Task: estimate the DFT (LDA) result for ZrSi in Cmmm.
Answer: volumetric mass density 5.755 g/cc, mean nearest-neighbour distance 2.725 angstrom, unit cell dimension a 3.869 angstrom, lattice constant b 4.637 angstrom, c-axis length 3.838 angstrom and Zr-site bond length averaged over the 12 nearest neighbours 2.918 angstrom
As measured, ZrSi (B27, Pnma) has a density of 5.69 g/cm³ (calculated from X-ray cell).

Task: estimate the DFT-r2SCAN result for tetragonal TiZrBa₂O₆ in P4mm (remark: doubtful).
Answer: formation energy per atom -3.5 eV atom⁻¹

Task: estimate the MACE-MPA-0 (machine-learned potential) result for orthorhombic CBTSe (BaCu₂SnSe₄) in Ama2.
Answer: volume 27 Å³ per atom
In experiments on it, the volume is 26.37 Å³/atom (298 K, diffraction).

Q: What does DFT-r2SCAN give for YAl3O6 in R3 (on the lattice of InAl3O6)?
A: The me* is 0.50 m0.

Q: What does SCAN give for cubic NiCdAg₃Se₄ in P4̄3m?
A: The magnetic moment per atom is 0.1 μ_B/atom.

Q: What does PET-MAD-S 1.6+D3(BJ) (machine-learned potential) give for trigonal ordered AgCl₀.₂₅I₀.₇₅ in P3m1 (under uniaxial strain of +1% in the [112̄0] direction)?
A: The volume is 30 Å³ per atom.

Task: estimate the PBE+U result for tetragonal Hf₂SrBaO₆ in I4̄2m.
Answer: me* 0.63 m0

Task: estimate the DFT-PBE result for monoclinic ordered Sc₀.₅In₀.₅N in Cm.
Answer: volume 15 Å³ per atom

Task: estimate the DFT-PBEsol result for rock salt magnesium telluride.
Answer: direction-averaged optical dielectric constant 8.901, directionally averaged long-wavelength refractive index 2.983 and refractive index difference ne − no 0.000

Q: What does HSE06@PBE give for rock salt cesium bromide in Fm3̄m?
A: The computed smallest valence-to-conduction band gap at the same k-point is 5.573 eV.
In the lab, CsBr (Pm-3m) shows a band gap of 7.3 eV.

Task: estimate the PET-MAD-S 1.6 (machine-learned potential) result for trigonal LaCaNaCl₆ in P312.
Answer: Voigt–Reuss–Hill shear modulus 11.64 GPa, aggregate Young's modulus Y (VRH) 30.49 GPa, elastic stiffness coefficient c11 40.45 GPa, elastic stiffness coefficient c12 20.53 GPa, elastic stiffness coefficient c13 21.42 GPa and elastic stiffness coefficient c33 33.21 GPa

Q: What does DFT-PBEsol give for SrPbRu2O6 in Amm2 (+1.6% biaxial strain in the (001) plane)?
A: The computed band-gap energy is 0.0 eV.

Q: What does DFT-PBE give for orthorhombic FeTiBi₂O₆ in Amm2?
A: The volume is 16 Å³ per atom.

Q: What does DFT-PBEsol give for cubic Bi₂Cs in Fd3̄m?
A: The unit cell dimension a is 9.636 angstrom, the volumetric mass density is 8.180 g/cc and the mean nearest-neighbour distance is 3.603 angstrom.
When it is measured, a = 9.746 Å (C15).

Task: estimate the DFT-r2SCAN result for rhombohedral MoNaSO in R3m ((0001) plane strained biaxially by -1%).
Answer: volume 13 Å³ per atom

Q: What does DFT-PBE give for galena (lead sulfide) (under 1 GPa)?
A: The me* is 0.15 m0.
In the lab, PbS (Fm-3m) at ambient pressure shows an electron mass of 0.1 m_e.